At the PET-OMat-S (machine-learned potential) level, Mg₄GeBr₄ [P4̄3m, no. 215] shows a volume of 30 Å³/atom.

According to LDA, PbSiC₂ [P4̄m2, no. 115] has a volume of 13 Å³/atom.

At the PET-OMat-S (machine-learned potential) level, Hf₃Nb₃SnSb [R3, no. 146] shows a volume of 20 Å³/atom.

At the SevenNet-l3i5 (machine-learned potential) level, Ge₂SSe [R3̄m, no. 166] (at 2 GPa) shows a volume of 21 Å³/atom.

According to PET-MAD-S 1.6 (machine-learned potential), CuAlTi2O6 [R3] (-2.25% biaxial strain in the (0001) plane) has a volume of 10 Å³/atom.

According to GFN1-xTB (tight binding), NbTi₅O₁₂ [C2/m, no. 12] (-0.8% biaxial strain in the (001) plane) has a volume of 9 Å³/atom.

At the PBE level, InAlAsN [Pmm2, no. 25] (+0.75% biaxial strain in the (001) plane) shows a volume of 19 Å³/atom.

At the PBEsol level, IrCoGe [P63/mmc] shows a volume of 13 Å³/atom.

At the PET-OMat-S (machine-learned potential) level, La₂NiCuSb₄ [P4̄m2, no. 115] shows a volume of 25 Å³/atom.

At the SevenNet-l3i5 (machine-learned potential) level, BaHfO₂S [P4/mmm, no. 123] shows a volume of 18 Å³/atom.

According to RPBE+D3, cubic GaP has a volume of 21 Å³/atom. Experiment gives it a volume of 20.24 Å³/atom (diffraction).

At the PET-OMAD-S (machine-learned potential) level, Al₂CS [R3m, no. 160] (+1% uniaxial strain along [11-20]) shows a volume of 15 Å³/atom.

At the rigid-ion Morse (force field) level, SnGeSi₂O₈ [Pm, no. 6] (+1% biaxial strain in the (010) plane) shows a volume of 10 Å³/atom.

At the PET-OMat-S (machine-learned potential) level, SnCSi₆ [R3m, no. 160] shows a volume of 19 Å³/atom.

At the PBEsol level, FePtNi₂ [Pmma, no. 51] (+1.5% biaxial strain in the (100) plane) shows a volume of 12 Å³/atom.

At the PBEsol level, K₂PdO₂ [Immm, no. 71] shows a volume of 17 Å³/atom.

According to CHGNet 0.3.0 (machine-learned potential), LaPb₃ [Pm3̄m, no. 221] has a volume of 31 Å³/atom. Experiment gives LaPb3 (Pm-3m) a volume of 29.52 Å³/atom (diffraction).

At the PET-OMat-S (machine-learned potential) level, Pt₂SiGe [Pmc2₁, no. 26] (-0.5% biaxial strain in the (001) plane) shows a volume of 16 Å³/atom.

At the PBEsol level, TiVGe₄ [F222, no. 22] (+1% uniaxial strain along [010]) shows a volume of 15 Å³/atom.

According to PBE, C11b WSi₂ (-0.8% biaxial strain in the (001) plane) has a volume of 13 Å³/atom. When unstrained WSi2 (I4/mmm) is measured, the volume is 13.48 Å³/atom (diffraction).

According to LDA+U, ScAu₂ [P6/mmm, no. 191] (at 3 GPa) has a volume of 18 Å³/atom.

At the PBE level, TaW₂SiGe₅ [Cm, no. 8] shows a volume of 16 Å³/atom.

According to LDA, InGaB2N4 [Amm2] has a volume of 9 Å³/atom.

At the Stillinger-Weber (force field) level, CdZnSSe [P3m1, no. 156] (-2.4% uniaxial strain along [0001]) shows a volume of 23 Å³/atom.

According to PBE+D3, c-BN has a volume of 6 Å³/atom. Measurements on it find a volume of 5.91 Å³/atom (diffraction).

At the PET-OMat-S (machine-learned potential) level, YCrGe₃ [P6₃/mmc, no. 194] shows a volume of 18 Å³/atom.

At the rigid-ion Morse (force field) level, TiSn₂SiO₈ [P3m1, no. 156] (at 4 GPa) shows a volume of 23 Å³/atom.

According to MACE-MPA-0 (machine-learned potential), LaYAl₂O₆ [I4̄2m, no. 121] (-4.5% uniaxial strain along [001]) has a volume of 11 Å³/atom.

According to PET-OMAD-S+D3(BJ) (machine-learned potential), Mg₂CdZnS₄ [P3m1, no. 156] has a volume of 22 Å³/atom.

According to PBEsol, Ga₆P₅As [P4̄m2, no. 115] (-1% uniaxial strain along [100]) has a volume of 20 Å³/atom.

According to Stillinger-Weber (force field), HgZn₄S₃Se₂ [Cm, no. 8] (-2% biaxial strain in the (0001) plane) has a volume of 21 Å³/atom.

According to GFN1-xTB (tight binding), WS₂ [R3m, no. 160] (at 3 GPa) has a volume of 16 Å³/atom. As measured, WS2 (R3m) at ambient pressure has a volume of 17.74 Å³/atom (diffraction).